DFT results

With r2SCAN+rVV10, we obtain for BaPbTiSnO6 in Pmmm (remark: doubtful) an effective mass of electrons of 0.40 m_e. With HSE12s, we obtain for Ti9ScAl26 in I4/mmm a DOS near EF (about ±0.4 eV) of 0.406 states/eV per atom. With DFT-r2SCAN, we obtain for Cu_Pd in tetragonal Fe3PtPdNi3 in P4mm, no. 99 (1-in-4 replacement) a lattice parameter a of 3.644 Å, a unit-cell parameter c of 7.393 Å, a mean dopant–neighbour distance over the 12 closest atoms of 2.569 Å and a per-atom volume change ΔV/V0 of -1.011 %. With r2SCAN+D3(BJ), we obtain for the rhombohedral InTeS2(10-10) surface in R-3m, no. 166 (10.9 Å slab) a vacuum work function of 5.3 eV. Calculations on the monoclinic manganese gallium oxide(010) surface in C2/m, no. 12 (7.5 Å slab) with DFT-r2SCAN (remark: not the ground state) yield an electron affinity of 3.6 eV. With DFT-PBEsol, we obtain for C15 HfCo2 a DOS near EF (about ±0.4 eV) of 1.285 states/eV per atom and a maximum local spin moment of 0.039 μB. With DFT (LDA), we obtain for V_Mg^0 in tetragonal MgZn3O4 in I4/mmm, no. 139 (40-atom supercell) a maximum local spin moment of 0.000 μB. With DFT-HSE06, we obtain for tetragonal Nb2WCo9 in P4/mmm, no. 123 a DOS near EF (about ±0.4 eV) of 0.491 states/eV per atom. Calculations on a thin (101)-oriented layer of Mg5Zr4 (~8 Å thick ({103} of the parent tetragonal lattice)) with rev-vdW-DF2 yield a vacuum work function of 3.8 eV. With N12, we obtain for a neutral Zn vacancy in VRu2Zn in Fm-3m (32-atom cell) a DOS near EF (about ±0.4 eV) of 0.947 states/eV per atom. With DFT-r2SCAN, we obtain for V_Al^0 (site 6 of 6) in tetragonal RuNiCu4Al6 in P4mm, no. 99 (supercell size: 48 atoms, reference: pure elements) an E_f of 3.6 eV. Calculations on a two-dimensional crystal of monoclinic SnGeS3 in P21/c, no. 14 (1 monolayer) with HSE06@PBE yield a calculated minimum direct energy gap of 2.691 eV. Measurements on bulk SnGeS3 (P21/c) find a band gap of 2.23 eV. Calculations on a neutral Sn vacancy (site 2 of 2) in MgZnSn3O8 in Cm (26-atom cell) with DFT-HSE06 yield a calculated energy gap between occupied and unoccupied states of 1.335 eV, a net magnetic moment of the simulation cell (spin only) of 4 μB and a maximum local spin moment of 0.754 μB. With HSE12, we obtain for the orthorhombic Al2BAs3(010) surface in Imm2, no. 44 (22.8 Å slab) a VBM depth below vacuum of 5.2 eV. With DFT-r2SCAN, we obtain for tetragonal Zr2Sn2FeCo in P4212, no. 90 (remark: doubtful: it includes the strain energy of another functional's geometry) an E_f of -0.3 eV atom⁻¹. Calculations on a neutral Sn-on-Mg antisite (8-fold site) in Mg6CoSn2 in P-62m (27-atom cell) with PBEsol+DMFT yield a maximum dynamically screened moment of a d shell in the paramagnetic state of 0.281 μB and an instantaneous d-shell moment (maximum over sites) of 1.343 μB.